Calculated properties

crystal & space group & case & observed & functional & remark & result \\
\hline
ThBiSb & P4/nmm & - & - & r²SCAN with the coupling to phonons & - & Sommerfeld coefficient γ in r2SCAN 2.78 mJ/(mol K²) \\
Li$_2$SrSnS$_4$ & I-42m & - & volume 21.94 Å³/atom (296 K, diffraction) & r²SCAN+rVV10 & - & volume 22.0 Å³/atom \\
alpha-BaZr(PO$_4$)$_2$ & C2/m & - & - & GW (G0W0@r²SCAN) & - & theoretical band gap 7.54 eV \\
NaLi2CdTl2 & P4/mmm & - & - & r2SCAN & - & density 7.09 g/cm³; energy above competing phases 20 meV/atom; cohesive energy 1.79 eV/atom; states at Fermi level 0.36 per eV per atom \\
SrCd$_2$SbAs & P2$_1$/m & - & - & r²SCAN+rVV10 & - & mean electron mass 0.16 m_e \\
CsICl$_4$ & I4/mcm & - & CsICl4 (phase not stated): density 3.374 g/cm³ & rev-vdW-DF2 & - & density 2.98 g/cm³; energy above competing phases 33 meV/atom \\
InHfS$_4$Cl & Pmmn & - & - & r²SCAN+rVV10 & or more & hole mass in the heaviest direction 50 mₑ \\
CaNiBi & F-43m & - & - & r2SCAN & - & volume 23.2 Å³/atom \\
1T-NbSe$_2$ & - & - & - & r²SCAN+rVV10 & - & share of sunlight that a flat surface absorbs 55 %; plasmonic quality −ε1/ε2 at 633 nm 0.00; reflectance at 633 nm 42 % \\
Os2MoAl & Fm-3m & - & - & r2SCAN & - & theoretical band gap 0.00 eV \\
β2-Na2ThF6 & - & - & - & r²SCAN+rVV10 & - & volume 12.8 Å³/atom \\
LiMg$_2$Au & Fm-3m & - & - & r2SCAN & - & volume 17.4 Å³/atom \\
L12 NbRu$_3$ & - & - & - & PBEsol & - & logarithmic mean energy of the phonons that couple 18.0 meV; London penetration depth without defects 32 nm; coherence length without defects 67 nm; spread of the superconducting gap over the Fermi surface 57 %; product of λ and the phonons' mean square energy 277 meV² \\
SrBi$_2$O$_4$ & R-3m & - & - & HSE06 & - & theoretical least direct gap 3.63 eV; theoretical band gap with spin-orbit coupling 3.08 eV \\
RbICl$_4$ & C2/c & - & - & a fit to the RPA's screening (on r²SCAN's bands) & - & inverse range of the screening 1.21 Å⁻¹ \\
LiPt$_4$In$_4$ & R-3m & - & - & r2SCAN & - & share of sunlight that a flat surface absorbs 31 %; plasmonic quality −ε1/ε2 at 633 nm 1.09; reflectance at 633 nm 72 %; transmittance of daylight through a film 10 nm thick 39 % \\
CaSnP$_2$Se$_6$ & P-1 & - & - & r2SCAN & without LO-TO splitting & top optical phonon 477 cm-1 \\
Ca2CoMoO6 & R3, No. 146 & - & - & r²SCAN+U & - & energy of formation -2.47 eV/atom \\
ZrNb$_2$O$_6$F$_2$ & Cmm2 & - & - & HSE06 & - & theoretical least direct gap 4.71 eV \\
NaYO$_2$ & P6$_3$/mmc & - & - & HSE06 & - & energy of formation -2.86 eV/atom \\
Ga2BAs3O12 & C2 & - & - & HSE06 & - & energy of formation -1.63 eV/atom \\
Ac2H & R3m & - & - & r²SCAN+rVV10 & - & volume 33.0 Å³/atom \\
BaEu$_2$SiO$_5$ & I4/mcm & - & - & r²SCAN, quasi-harmonic to first order & - & mean linear thermal expansion at 300 K by r2SCAN 15.5 10⁻⁶/K; mean linear thermal expansion from 300 to 1000 K by r2SCAN 16.5 10⁻⁶/K; mean Grüneisen parameter at 300 K by r2SCAN 1.93; thermal pressure coefficient at 300 K by r2SCAN 4.33 MPa/K \\
HfP2 & Pnma & - & - & r2SCAN & - & share of sunlight that a flat surface absorbs 51 %; plasmonic quality −ε1/ε2 at 450 nm 0.00; reflectance at 450 nm 50 %; contrast of the reflectance between polarisations at 450 nm 2 points \\
HgAs$_2$O$_6$ & P-31m & - & - & HSE06+D3 & - & theoretical least direct gap 3.74 eV; density 7.37 g/cm³; energy above competing phases -85 meV/atom \\
HfBe & Cmcm & - & - & r2SCAN & - & theoretical band gap 0.00 eV \\
KSnGeH & P3m1 & - & - & r²SCAN with independent particles and r²SCAN's gap, where absorption reaches 1 per μm & - & photon energy at which absorption reaches 1 per μm 0.83 eV \\
LiVPO$_4$ & P4$_1$22 & - & - & r2SCAN & - & largest atomic moment 2.10 μB; magnetisation 0.00 T; lead of parallel spins over the best other order -258 meV per magnetic atom \\
Rb$_2$NbOCl$_5$ & Pc & - & - & r2SCAN & - & volume 28.2 Å³/atom \\
TiSe$_3$ & P2$_1$/m & no spin & - & r²SCAN+rVV10 & - & theoretical least direct gap 0.24 eV \\
LiRh$_6$Be$_3$Si & P-6m2 & - & - & r2SCAN & - & energy of formation -0.31 eV/atom \\
Cd2OF2 & P-4m2 & - & - & r²SCAN+D4 & - & density 6.44 g/cm³; energy above competing phases 152 meV/atom \\